| Compound | Symmetry | experiment | Method | ΔE_f [eV per atom] |
|---|---|---|---|---|
| Ag1 Cs2 S4 V1 | Fddd | - | r2SCAN+rVV10 | -1.16 |
| orthorhombic yttrium fluoride | - | formation enthalpy -1720 kJ/mol, or -4.45 eV/atom (298 K, thermochemical tables) | vdW-DF3-opt2 | -4.33 |
| CdCl2-type NiCl2 | R-3m | formation enthalpy -305.33 kJ/mol (298.15 K) | DFT-r2SCAN | -1.07 |
| rock-salt titanium carbide | - | formation enthalpy -185 kJ/mol (NaCl type, 298 K) | DFT-r2SCAN | -0.98 |